Computed values

| Formula | Symmetry | Case | observed | Theory | Remark | Result |
|---|---|---|---|---|---|---|
| layered perovskite Rb₂NiF₄ | - | - | - | DFT-r2SCAN | - | maximum local spin moment 1.726 Bohr magnetons |
| AuAlClBr₃ | - | sheet | - | DFT-HSE06 | doubtful | VBM depth below vacuum 7.50 eV |
| Ru₂CoAg | P3m1, no. 156 | - | - | DFT-r2SCAN | - | computed energy gap 0.00 eV |
| Ti6NO2 | P-31m | neutral O vacancy, 27-atom cell | - | DFT-PBEsol | - | density of electronic states g(E) within roughly 0.4 eV on either side of the Fermi level 0.693 states/eV per atom |
| W₂Cr₄GeSi | P4/mmm, no. 123 | - | - | DFT (LDA) | - | total magnetic moment per atom 0.24 μB/atom |
| Ca₃Nb₂O₈ | C2/m, no. 12 | - | - | MVS | - | CBM effective mass 0.73 m₀ |
| tantalum digermanide | P3₂12, no. 153 | Pb_Ge defect, 1 in 18 | - | DFT-r2SCAN | - | lattice parameter along the a axis 5.013 Å; unit-cell parameter c 6.792 Å; average distance from the impurity site to the 10 nearest atoms 2.892 Å; ΔV/V (per-atom volumes) 2.497 % |
| V₃WIr₄ | Imm2, no. 44 | - | - | PET-OMat-S (machine-learned potential) | - | volume 14.3 Å3/atom |
| Ga₂PAs | P1, no. 1 | neutral Asᵢ defect, 32-atom cell | undoped GaP0.5As0.5 (alloy, F-43m): band gap = 2.05 eV | r2SCAN+D4 | - | computed largest energy gap near the Fermi level 0.634 eV; computed occupied-unoccupied gap 0.000 eV |
| TiCo4Ge6 | I-42m | (001) surface, 12.7 Å film | - | DFT (LDA) | doubtful: it includes the strain energy of another functional's geometry | surface energy per unit area 1.82 J/m^2 |
| Mg₂RhBiO₆ | R3, no. 146 | neutral Bi_Mg defect (site 2 of 2), 40-atom cell | - | DFT-HSE06 | doubtful: a missing or small moment may come from starting with too little spin, or none | computed largest energy gap near the Fermi level 1.786 eV; computed occupied-unoccupied gap 0.000 eV |
| V₃B₃C | Cmcm, no. 63 | (001) surface, 7.4 Å film | - | DFT-PBEsol | - | surface energy per unit area 3.86 J/m^2 |
| KAs | P2₁2₁2₁, no. 19 | - | volume = 31.13 Å³/atom (293 K, diffraction) | r2SCAN+D3(BJ) | - | volume 30.2 Å3/atom |
| LaZn₂As₂ | - | (10-11) film, about 10 Å thick (on the ordered crystal's own axes), with Mg for the outermost Zn | - | HSEsol+SOC | - | workfunction 2.74 eV |
| Sr2MnTe2F2 | P-4m2 | Bi substituting for Mn, 1 in 4 | - | vdW-DF2 | doubtful: it includes the strain energy of another functional's geometry | ΔE_sub 2.01 eV |
| barium zirconate | I4/mcm, no. 140 | - | BaZrO3 (cubic perovskite, Pm-3m): band gap = 5.3 eV | mTASK | - | computed energy gap 4.70 eV |